We ran DFT-PBE on rhombohedral C2Co3Ni3Zn2 (space group R-3m, rhombohedral) (superlattice with a 2 + 2 repeat) and found that its average volume per atom is 10.5 A^3/atom.
When InGaPBi (space group P3m1) is calculated with DFT (LDA), the average volume per atom is 27.4 A^3/atom.
When herzenbergite (SSn) is calculated with DFT (LDA), the average electron effective mass is 0.17 mₑ. Experiment gives it an electron mass of 0.45 m_e (orthorhombic, density-of-states).
We ran DFT-PBE on SnGe2 (space group Imma) and found that its average volume per atom is 27.8 A^3/atom.
We ran DFT-PBEsol on rhombohedral BiO3Sc (space group R3m, rhombohedral) and found that its average electron effective mass is 0.49 mₑ.
We ran DFT-HSE06 on a two-dimensional crystal of BP (bilayer, 180° twist, B on top of B) and found that its computed minimum direct band gap is 0.871 eV.
When tetragonal Al2Fe4VW (space group P4/mmm, tetragonal) (superlattice with a 1 + 1 repeat) is calculated with DFT-PBE, the max. atomic spin moment ms is 0.246 Bohr magnetons.
We ran PET-OMat-S (machine-learned potential) on monoclinic Ge4NiPdPt2 (space group Pm, monoclinic) (superlattice with a 2 + 2 repeat) and found that its formation energy is -0.41 eV/atom.
When InGaSb2 (space group P3m1) (1 + 1 superlattice) is calculated with PET-OMat-S (machine-learned potential), the formation energy is -0.10 eV/atom.
We ran DFT (LDA) on Ru2IrNi (space group I4/mmm) and found that its density of states N(E) averaged over approximately EF ± 0.4 eV is 1.352 states/eV per atom.
When orthorhombic AsGeMgP (space group I212121, orthorhombic) (superlattice with a 1 + 1 repeat) is calculated with MACE-MPA-0 (machine-learned potential), the G_Hill is 21.76 GPa, the VRH Young's modulus is 58.64 GPa, the ω_max(Γ) of the simulation cell is 338.6 cm^-1, the Poisson's ratio νH in the Hill approximation is 0.347, the aggregate compressional wave velocity VP is 5.130 km/s and the transverse elastic wave velocity in the polycrystal is 2.480 km/s.
When monoclinic GeN2OSi (space group Cm, monoclinic) (superlattice with a 1 + 1 repeat) is calculated with PET-OMat-S (machine-learned potential), the average volume per atom is 13.1 A^3/atom.
When Cu4CoNiSn2 (space group Amm2) (1 + 1 superlattice) is calculated with SevenNet-0 (machine-learned potential), the incompressibility is 131 GPa.
When cubic AgBiLi2 (space group Fm-3m, cubic) is calculated with PET-MAD-S 1.6 (machine-learned potential) (remark: doubtful: the cell's symmetry or starting geometry may have kept it from a lower structure), the average volume per atom is 18.6 A^3/atom. Experimentally, AgBiLi2 (F-43m) has a volume of 19.10 Å³/atom (diffraction).
We ran DFT-PBEsol on Ni3S2 (space group R32) and found that its computed energy band gap is 0.00 eV. Measurements on it find a band gap of 0 eV (a metal, no gap).
When rock-salt ClNa (space group Fm-3m, cubic) is calculated with DFT-r2SCAN, the crystal density is 2.227 g/cc, the average nearest-neighbor distance is 2.793 Å, the a is 5.586 Å and the average nearest-neighbor distance around Na (CN = 6) is 2.793 Å. Experiment gives it a density of 2.16 g/cm³ (300 K) and a = 5.64 Å (cubic).
We ran DFT-PBEsol on tetragonal ordered SrMg0.5Zn0.5F4 (space group P4/mmm, tetragonal) (superlattice with a 1 + 1 repeat) and found that its one-third of the trace of the high-frequency dielectric tensor is 2.445.
We ran PBE+D3(BJ) on a two-dimensional crystal of Bi2Se2Te (180°-twisted bilayer, Se-on-Te stacking) and found that its VBM depth below vacuum is 5.47 eV.
We ran HSE06@PBE on a two-dimensional crystal of S2W (180°-twisted bilayer, S-on-W stacking) and found that its computed energy band gap is 1.89 eV.
We ran DFT-PBEsol on orthorhombic CoFeNiPd (space group Pmmm, orthorhombic) and found that its density of states N(E) averaged over approximately EF ± 0.4 eV is 0.812 states/eV per atom, its spin polarisation of the electronic states near the Fermi level is -55.84 % and its max. atomic spin moment ms is 2.849 Bohr magnetons.
When a two-dimensional crystal of Br2Pb (two monolayers in the same orientation, bromine above bromine) is calculated with rev-vdW-DF2, the electron affinity is 4.45 eV.
We ran DFT (LDA) on tetragonal ordered Mo0.5W0.5O3 (space group P4mm, tetragonal) (superlattice with a 1 + 1 repeat) (remark: doubtful: it includes the strain energy of another functional's geometry) and found that its formation energy is -2.35 eV/atom.
We ran AM05 on Cd2ZnHgS2Se2 (space group P3m1) (3 + 3 superlattice) and found that its formation energy is -0.50 eV/atom.
We ran PBEsol+D3 on tetragonal C3Si (space group P-4m2, tetragonal) and found that its average volume per atom is 7.9 A^3/atom.